Computed values

* NdPdAs (space group P63/mmc, #194): r2SCAN (remark: metallic, and in good metals electrons carry most of the heat) electronic contribution to the thermal conductivity at room temperature (Wiedemann–Franz law) 8.2 W m⁻¹ K⁻¹, Pugh's ratio B/G 2.41, longitudinal acoustic velocity 4.40 km/s, transverse acoustic velocity 2.28 km/s, average speed of sound 2.55 km/s, TD 273 K, minimal lattice thermal conductivity (k_min) 0.65 W m⁻¹ K⁻¹
* PtAu7 (space group Fm-3m): r2SCAN (remark: metallic, and in good metals electrons carry most of the heat) electronic contribution to the thermal conductivity at room temperature (Wiedemann–Franz law) 200 W m⁻¹ K⁻¹, Pugh's ratio B/G 6.24, longitudinal acoustic velocity 3.27 km/s, transverse acoustic velocity 1.19 km/s, average speed of sound 1.35 km/s, TD 156 K, minimal lattice thermal conductivity (k_min) 0.47 W m⁻¹ K⁻¹
* Zr4SnC2As (space group P-6m2, #187): r2SCAN (remark: metallic, and in good metals electrons carry most of the heat) electronic contribution to the thermal conductivity at room temperature (Wiedemann–Franz law) 32 W m⁻¹ K⁻¹, Pugh's ratio B/G 1.55, longitudinal acoustic velocity 6.31 km/s, transverse acoustic velocity 3.71 km/s, average speed of sound 4.11 km/s, TD 474 K, minimal lattice thermal conductivity (k_min) 1.1 W m⁻¹ K⁻¹
* Pr4C2Cl5 (space group Immm): r2SCAN (remark: metallic, and in good metals electrons carry most of the heat) electronic contribution to the thermal conductivity at room temperature (Wiedemann–Franz law) 4.8 W m⁻¹ K⁻¹, Pugh's ratio B/G 1.75, longitudinal acoustic velocity 3.86 km/s, transverse acoustic velocity 2.20 km/s, average speed of sound 2.44 km/s, TD 251 K, minimal lattice thermal conductivity (k_min) 0.55 W m⁻¹ K⁻¹
* YAuZnIn (space group F-43m, #216): r2SCAN (remark: metallic, and in good metals electrons carry most of the heat) electronic contribution to the thermal conductivity at room temperature (Wiedemann–Franz law) 48 W m⁻¹ K⁻¹, Pugh's ratio B/G 3.22, longitudinal acoustic velocity 3.63 km/s, transverse acoustic velocity 1.70 km/s, average speed of sound 1.92 km/s, TD 209 K, minimal lattice thermal conductivity (k_min) 0.52 W m⁻¹ K⁻¹
* Mg2RhAu (space group P4/mmm, #123): r2SCAN (remark: metallic, and in good metals electrons carry most of the heat) electronic contribution to the thermal conductivity at room temperature (Wiedemann–Franz law) 120 W m⁻¹ K⁻¹, Pugh's ratio B/G 2.08, longitudinal acoustic velocity 4.53 km/s, transverse acoustic velocity 2.45 km/s, average speed of sound 2.74 km/s, TD 325 K, minimal lattice thermal conductivity (k_min) 0.83 W m⁻¹ K⁻¹
* V5Zn (space group Cmmm, #65): r2SCAN (remark: metallic, and in good metals electrons carry most of the heat) electronic contribution to the thermal conductivity at room temperature (Wiedemann–Franz law) 16 W m⁻¹ K⁻¹, Pugh's ratio B/G 2.21, longitudinal acoustic velocity 5.71 km/s, transverse acoustic velocity 3.03 km/s, average speed of sound 3.39 km/s, TD 422 K, minimal lattice thermal conductivity (k_min) 1.1 W m⁻¹ K⁻¹
* Ta2NbSb (space group Ama2, #40): r2SCAN (remark: metallic, and in good metals electrons carry most of the heat) electronic contribution to the thermal conductivity at room temperature (Wiedemann–Franz law) 11 W m⁻¹ K⁻¹, Pugh's ratio B/G 2.11, longitudinal acoustic velocity 4.92 km/s, transverse acoustic velocity 2.65 km/s, average speed of sound 2.96 km/s, TD 334 K, minimal lattice thermal conductivity (k_min) 0.82 W m⁻¹ K⁻¹
* CaMgPd2Si2 (space group P-3m1): r2SCAN (remark: metallic, and in good metals electrons carry most of the heat) electronic contribution to the thermal conductivity at room temperature (Wiedemann–Franz law) 42 W m⁻¹ K⁻¹, Pugh's ratio B/G 2.12, longitudinal acoustic velocity 5.28 km/s, transverse acoustic velocity 2.84 km/s, average speed of sound 3.17 km/s, TD 359 K, minimal lattice thermal conductivity (k_min) 0.88 W m⁻¹ K⁻¹
* Y3Sb2S (space group P-3m1): r²SCAN+rVV10 (remark: metallic, and in good metals electrons carry most of the heat) charge-carrier thermal conductivity LσT at room temperature calculated with r²SCAN 18 W m⁻¹ K⁻¹, Pugh's ratio B/G 1.59, longitudinal acoustic velocity 4.91 km/s, transverse acoustic velocity 2.87 km/s, average speed of sound 3.18 km/s, TD 318 K, minimal lattice thermal conductivity (k_min) 0.67 W m⁻¹ K⁻¹
* Ti3TaC4 (space group Cmmm, #65): r2SCAN (remark: metallic, and in good metals electrons carry most of the heat) electronic contribution to the thermal conductivity at room temperature (Wiedemann–Franz law) 53 W m⁻¹ K⁻¹, Pugh's ratio B/G 1.31, longitudinal acoustic velocity 8.75 km/s, transverse acoustic velocity 5.39 km/s, average speed of sound 5.94 km/s, TD 811 K, minimal lattice thermal conductivity (k_min) 2.3 W m⁻¹ K⁻¹
* ordered Ba0.5Sr0.5Si (space group Amm2, #38): r2SCAN (remark: metallic, and in good metals electrons carry most of the heat) electronic contribution to the thermal conductivity at room temperature (Wiedemann–Franz law) 14 W m⁻¹ K⁻¹, Pugh's ratio B/G 1.49, longitudinal acoustic velocity 4.39 km/s, transverse acoustic velocity 2.61 km/s, average speed of sound 2.89 km/s, TD 278 K, minimal lattice thermal conductivity (k_min) 0.56 W m⁻¹ K⁻¹
* Y2Pd2Al (space group C2/c): r2SCAN (remark: metallic, and in good metals electrons carry most of the heat) electronic contribution to the thermal conductivity at room temperature (Wiedemann–Franz law) 14 W m⁻¹ K⁻¹, Pugh's ratio B/G 3.05, longitudinal acoustic velocity 4.59 km/s, transverse acoustic velocity 2.19 km/s, average speed of sound 2.47 km/s, TD 267 K, minimal lattice thermal conductivity (k_min) 0.66 W m⁻¹ K⁻¹
* SrPtSi3 (space group I4mm, #107): r2SCAN (remark: metallic, and in good metals electrons carry most of the heat) electronic contribution to the thermal conductivity at room temperature (Wiedemann–Franz law) 32 W m⁻¹ K⁻¹, Pugh's ratio B/G 1.83, longitudinal acoustic velocity 5.28 km/s, transverse acoustic velocity 2.97 km/s, average speed of sound 3.30 km/s, TD 372 K, minimal lattice thermal conductivity (k_min) 0.89 W m⁻¹ K⁻¹ [experimental value: Debye temperature = 343 K (polycrystal, calorimetric, low-temperature heat capacity)]
* La2MgNi2 (space group P4/mbm, #127): r2SCAN (remark: metallic, and in good metals electrons carry most of the heat) electronic contribution to the thermal conductivity at room temperature (Wiedemann–Franz law) 11 W m⁻¹ K⁻¹, Pugh's ratio B/G 2.69, longitudinal acoustic velocity 3.72 km/s, transverse acoustic velocity 1.85 km/s, average speed of sound 2.08 km/s, TD 219 K, minimal lattice thermal conductivity (k_min) 0.52 W m⁻¹ K⁻¹
* Co7Ir (space group Fm-3m, #225): r2SCAN (remark: metallic, and in good metals electrons carry most of the heat) electronic thermal conductivity at room temperature from the Wiedemann–Franz law (PBEsol) 52 W m⁻¹ K⁻¹, Pugh's ratio B/G 1.99, longitudinal acoustic velocity 5.68 km/s, transverse acoustic velocity 3.11 km/s, average speed of sound 3.47 km/s, TD 458 K, minimal lattice thermal conductivity (k_min) 1.3 W m⁻¹ K⁻¹
* ZrCu4Al (space group F-43m, #216): r2SCAN (remark: metallic, and in good metals electrons carry most of the heat) electronic contribution to the thermal conductivity at room temperature (Wiedemann–Franz law) 20 W m⁻¹ K⁻¹, Pugh's ratio B/G 3.13, longitudinal acoustic velocity 5.33 km/s, transverse acoustic velocity 2.52 km/s, average speed of sound 2.84 km/s, TD 353 K, minimal lattice thermal conductivity (k_min) 1.0 W m⁻¹ K⁻¹
* LaNiGe (space group P-6m2, #187): r2SCAN (remark: metallic, and in good metals electrons carry most of the heat) electronic thermal conductivity at room temperature from the Wiedemann–Franz law (PBEsol) 11 W m⁻¹ K⁻¹, Pugh's ratio B/G 3.57, longitudinal acoustic velocity 4.25 km/s, transverse acoustic velocity 1.92 km/s, average speed of sound 2.16 km/s, TD 232 K, minimal lattice thermal conductivity (k_min) 0.59 W m⁻¹ K⁻¹
* Zr4GaC2S (space group P-6m2, #187): r2SCAN (remark: metallic, and in good metals electrons carry most of the heat) electronic contribution to the thermal conductivity at room temperature (Wiedemann–Franz law) 28 W m⁻¹ K⁻¹, Pugh's ratio B/G 1.39, longitudinal acoustic velocity 6.86 km/s, transverse acoustic velocity 4.16 km/s, average speed of sound 4.60 km/s, TD 540 K, minimal lattice thermal conductivity (k_min) 1.3 W m⁻¹ K⁻¹
* TmCd2 (space group P6/mmm, #191): r2SCAN (remark: metallic, and in good metals electrons carry most of the heat) electronic contribution to the thermal conductivity at room temperature (Wiedemann–Franz law) 31 W m⁻¹ K⁻¹, Pugh's ratio B/G 1.79, longitudinal acoustic velocity 3.49 km/s, transverse acoustic velocity 1.97 km/s, average speed of sound 2.19 km/s, TD 228 K, minimal lattice thermal conductivity (k_min) 0.51 W m⁻¹ K⁻¹
* Hf6NiSb2 (space group P-62m, #189): r2SCAN (remark: metallic, and in good metals electrons carry most of the heat) electronic contribution to the thermal conductivity at room temperature (Wiedemann–Franz law) 16 W m⁻¹ K⁻¹, Pugh's ratio B/G 1.71, longitudinal acoustic velocity 4.38 km/s, transverse acoustic velocity 2.51 km/s, average speed of sound 2.79 km/s, TD 303 K, minimal lattice thermal conductivity (k_min) 0.70 W m⁻¹ K⁻¹
* LaAg2Zn3 (space group P6/mmm, #191): r2SCAN (remark: metallic, and in good metals electrons carry most of the heat) electronic contribution to the thermal conductivity at room temperature (Wiedemann–Franz law) 30 W m⁻¹ K⁻¹, Pugh's ratio B/G 2.29, longitudinal acoustic velocity 4.11 km/s, transverse acoustic velocity 2.16 km/s, average speed of sound 2.41 km/s, TD 268 K, minimal lattice thermal conductivity (k_min) 0.65 W m⁻¹ K⁻¹
* C15 EuRh2: r2SCAN (remark: metallic, and in good metals electrons carry most of the heat) electronic thermal conductivity at room temperature from the Wiedemann–Franz law (PBEsol) 28 W m⁻¹ K⁻¹, Pugh's ratio B/G 2.88, longitudinal acoustic velocity 4.29 km/s, transverse acoustic velocity 2.09 km/s, average speed of sound 2.35 km/s, TD 266 K, minimal lattice thermal conductivity (k_min) 0.68 W m⁻¹ K⁻¹
* Pd5AuAs (space group P4/mmm): r2SCAN (remark: metallic, and in good metals electrons carry most of the heat) electronic contribution to the thermal conductivity at room temperature (Wiedemann–Franz law) 86 W m⁻¹ K⁻¹, Pugh's ratio B/G 3.46, longitudinal acoustic velocity 4.38 km/s, transverse acoustic velocity 2.00 km/s, average speed of sound 2.25 km/s, TD 266 K, minimal lattice thermal conductivity (k_min) 0.73 W m⁻¹ K⁻¹